Compound & Symmetry & System & Theory & Result & experimental value \\
\hline
tetragonal calcium lead titanium oxide CaPbTi$_{2}$O$_{6}$ & #99 & under an applied pressure of 7.5 GPa & PBE & (V − V$_{0}$)/V$_{0}$ -12.01 % & - \\
trigonal Si$_{3}$Ge$_{2}$Sn & #156 & -2.4% biaxial strain parallel to (10$\bar{1}$0) & PBEsol & volume per atom 22.3 Å^3/atom & - \\
cubic perovskite CsPbBr$_{3}$ & - & uniaxial strain ∥ [111]: -0.8% & PBE+D3(BJ) & volume per atom 42.1 Å^3/atom & unstrained CsPbBr3 (Pm-3m): volume 40.45 Å³/atom (diffraction) \\
orthorhombic ordered LiGa$_{0.5}$Al$_{0.5}$O$_{2}$ & #20 & +2% equibiaxial strain in (001), other strain components zero & PBE & reciprocal of the direction-averaged inverse hole effective mass 2.801 mₑ; ΔE vs. the undeformed cell 4.716 meV atom⁻¹; ⟨σ$_{∥}$⟩ (tension positive) 3.668 GPa & - \\